Computed values

harmonic phonons in HSE06 (as a correction to r2SCAN's) run on 6H-GaP finished: minimum Γ-point optical mode frequency with the HSE06 hybrid functional (imaginary modes negative) = 53 cm⁻¹, ω_max(Γ) (HSE06, no LO-TO splitting) = 398 cm⁻¹, minimum phonon frequency over cell-doubling q-points from HSE06 (negative values denote imaginary frequencies) = 29 cm⁻¹, minimum phonon frequency ω_min from the HSE06 hybrid functional (negative if imaginary, otherwise 0) = 0 cm⁻¹, highest HSE06 phonon frequency = 401 cm⁻¹, ⟨ωph⟩ (HSE06) = 252 cm⁻¹ [observed: GaP (F-43m): highest zone-centre phonon 364.2 cm⁻¹ (far-infrared ellipsometry)]
harmonic phonons in HSE06 (as a correction to r2SCAN's) run on TaZrPbTlO₆ (R3m), element: Zr finished: minimum Γ-point optical mode frequency with the HSE06 hybrid functional (imaginary modes negative) = -16 cm⁻¹, ω_max(Γ) (HSE06, no LO-TO splitting) = 853 cm⁻¹, minimum phonon frequency over cell-doubling q-points from HSE06 (negative values denote imaginary frequencies) = -1 cm⁻¹, minimum phonon frequency ω_min from the HSE06 hybrid functional (negative if imaginary, otherwise 0) = -16 cm⁻¹, highest HSE06 phonon frequency = 854 cm⁻¹
harmonic phonons in HSE06 (as a correction to r2SCAN's) run on Li₂O (P4₂/mnm), element: O finished: minimum Γ-point optical mode frequency with the HSE06 hybrid functional (imaginary modes negative) = 166 cm⁻¹, ω_max(Γ) (HSE06, no LO-TO splitting) = 711 cm⁻¹, minimum phonon frequency over cell-doubling q-points from HSE06 (negative values denote imaginary frequencies) = 100 cm⁻¹, minimum phonon frequency ω_min from the HSE06 hybrid functional (negative if imaginary, otherwise 0) = 0 cm⁻¹, highest HSE06 phonon frequency = 779 cm⁻¹, ⟨ωph⟩ (HSE06) = 430 cm⁻¹ [observed: Li2O (antifluorite, Fm-3m): highest zone-centre phonon 520 cm⁻¹ (powder, Raman spectroscopy)]
harmonic phonons in HSE06 (as a correction to r2SCAN's) run on NbPaO₅ (C2/m), element: O finished: minimum Γ-point optical mode frequency with the HSE06 hybrid functional (imaginary modes negative) = 55 cm⁻¹, ω_max(Γ) (HSE06, no LO-TO splitting) = 923 cm⁻¹, minimum phonon frequency over cell-doubling q-points from HSE06 (negative values denote imaginary frequencies) = 27 cm⁻¹, minimum phonon frequency ω_min from the HSE06 hybrid functional (negative if imaginary, otherwise 0) = 0 cm⁻¹, highest HSE06 phonon frequency = 960 cm⁻¹, ⟨ωph⟩ (HSE06) = 327 cm⁻¹
harmonic phonons in HSE06 (as a correction to r2SCAN's) run on MgPa2O6 (Immm), element: Mg finished: minimum Γ-point optical mode frequency with the HSE06 hybrid functional (imaginary modes negative) = 79 cm⁻¹, ω_max(Γ) (HSE06, no LO-TO splitting) = 685 cm⁻¹, minimum phonon frequency over cell-doubling q-points from HSE06 (negative values denote imaginary frequencies) = -137 cm⁻¹, minimum phonon frequency ω_min from the HSE06 hybrid functional (negative if imaginary, otherwise 0) = -137 cm⁻¹, highest HSE06 phonon frequency = 708 cm⁻¹